Computed values

Pb3HgS4 (P-43m) by PET-OMAD-S (machine-learned potential) (remark: doubtful: the cell is unstable against strain in DFT) → second-order elastic constant C11 39.97 GPa, second-order elastic constant C12 40.80 GPa, second-order elastic constant C44 -12.52 GPa
SnPt6Ti (P4/mmm, tetragonal) by PET-OMat-S (machine-learned potential) → second-order elastic constant C44 76.64 GPa, Hill-averaged Poisson ratio 0.340, speed of sound (longitudinal, polycrystalline) 4.228 km/s, transverse sound velocity v_t of the polycrystalline aggregate 2.082 km/s, elastic-constant Debye temperature T_D 275.9 K
AlIn3O6 (R3, rhombohedral), at a pressure of 9 GPa by mBJ → m_e* 0.32 m_0
Al4Fe2Mn (R-3m, rhombohedral) by PBEsol (remark: doubtful) → cell volume per atom 13.2 A^3/atom
Co2Ta (Cmmm, orthorhombic) by r2SCAN → heat of formation -0.08 eV atom⁻¹
Ni4Pt5 (C2/m, monoclinic) by EAM (force field) → Voigt–Reuss–Hill shear modulus 56.95 GPa, polycrystalline Young's modulus (Hill) 157.4 GPa, Hill-averaged Poisson ratio 0.382, speed of sound (longitudinal, polycrystalline) 4.153 km/s, transverse sound velocity v_t of the polycrystalline aggregate 1.815 km/s, elastic-constant Debye temperature T_D 260.1 K
NiIr3Si2 (Ibam, orthorhombic) by HSE06 → mean density of states in a window of roughly ±0.4 eV centred on E_F 0.374 states/eV per atom
ScFeBi2O6 (P4/mmm, tetragonal), keeping the Bi2FeAlO6 lattice by PBEsol → computed energy gap 0.00 eV
CuRbCs4Sb2 (R-3m, rhombohedral), uniaxial strain ∥ [1-100]: -1% by B3LYP → computed E_g (direct) 1.904 eV
Sc3CP (Cmcm) by HSE06 → elastic-constant Debye temperature T_D 616.5 K
Pb4H6Cl10Si4 (P-1, triclinic), -3.6% strain along [100], no Poisson relaxation by HSE06+D3(BJ) → computed E_g (direct) 3.004 eV
PbTi2KO6 (C2/c, monoclinic) by PBEsol → mean density of states in a window of roughly ±0.4 eV centred on E_F 0.203 states/eV per atom
IrNiBaSi2 (I-4m2, tetragonal), keeping the BaPtIrSi2 lattice by SCAN+rVV10 → mean density of states in a window of roughly ±0.2 eV centred on E_F 0.505 states/eV per atom
WTa2Ge2 (P4/mbm, tetragonal) by LDA (VWN) → mean density of states in a window of roughly ±0.2 eV centred on E_F 0.557 states/eV per atom
In4CuCo2 (C2/m, monoclinic), keeping the Co2CuAl4 lattice by r2SCAN → average nearest-neighbour interatomic distance 2.427 Å, average distance from the In site to its first coordination shell 2.666 Å
SnIn2Sr3Ge (Imm2, orthorhombic), keeping the Sr3Al2SnGe lattice by r2SCAN → average nearest-neighbour interatomic distance 2.964 Å, mean distance d_avg of the 3 nearest atoms from the In site 2.698 Å
Sn3Sr4Si (Pmm2, orthorhombic), +3% strain along [001], no Poisson relaxation by LDA → computed energy gap 0.00 eV
Sn (Cmcm, orthorhombic), -1.5% biaxial strain parallel to (001) by r2SCAN+D3(BJ) (remark: doubtful: the gap is so narrow that the bands may be crossed or inverted) → computed E_g (direct) 0.242 eV; vs observed: unstrained Sn (Fd-3m): band gap 0 eV (at an unstated temperature)
CuGeF4 (C2/c, monoclinic) by mBJ → net spin moment 0.17 μ_B/atom
Al2Pd (Fm-3m, cubic), -1% biaxial strain parallel to (110) by r2SCAN → mass density 5.228 g/cm3, average nearest-neighbour interatomic distance 2.541 Å, shortest bond length from Pd to its first coordination sphere 2.541 Å, maximum first-shell bond length around palladium 2.556 Å, strain along the (110) plane normal 1.099 %
Co2SbO6 (P-31m) by r2SCAN+rVV10 → mean density of states in a window of roughly ±0.2 eV centred on E_F 0.467 states/eV per atom, spin polarization ratio near the Fermi energy -95.58 %, largest atomic spin magnetic moment 0.300 μ_B
TaSnSSe3 (P3m1) by r2SCAN+rVV10 → mean density of states in a window of roughly ±0.2 eV centred on E_F 0.363 states/eV per atom
rhombohedral Se (R-3, rhombohedral), at a pressure of 1.5 GPa by LDA (remark: doubtful) → m_h* (harmonic average over directions) 1.665 m_0; vs observed: Se (trigonal, P3121) at ambient pressure: hole mass 1.4 m_e (density-of-states)
NbCuO3 (C2/m, monoclinic), uniaxial strain ∥ [001]: +1.5% by GLLB-SC → computed E_g (direct) 3.065 eV; vs observed: unstrained NbCuO3 (C2/m): smallest direct gap 2.09 eV (powder, diffuse reflectance)
Rb2O8IBr (I-4m2, tetragonal), keeping the Cs2O8IBr lattice by r2SCAN → average nearest-neighbour interatomic distance 1.942 Å, average distance from the Rb site to its first coordination shell 3.273 Å
Ag4Pt5Rh (P4/mmm, tetragonal) by HSE06 → heat of formation 0.01 eV atom⁻¹
IrMn (P4/mmm), +0.5% biaxial strain in the (001) plane by HSE06 → computed energy gap 0.00 eV
V2W2S5Te3 (Pm, monoclinic), -0.75% biaxial strain parallel to (100) by OFR2 → mean density of states in a window of roughly ±0.4 eV centred on E_F 0.537 states/eV per atom
ZnMg3STe3 (R3m, rhombohedral) by r2SCAN → lowest optical phonon frequency at Γ (imaginary shown as negative) 61.63 1/cm
Y2C3N6 (C2/m), -2.4% biaxial strain in the (001) plane by PET-OMat-S (machine-learned potential) → cell volume per atom 12.5 A^3/atom
InFe6Sb (P4/mmm, tetragonal), +3.6% biaxial strain parallel to (001), zero out-of-plane strain by PBEsol+DMFT → largest paramagnetic-state d-shell local moment at long times 2.219 μ_B, largest equal-time local magnetic moment of any d shell 2.553 μ_B
Y2IrCu3 (R-3m) by PBEsol → heat of formation -0.40 eV atom⁻¹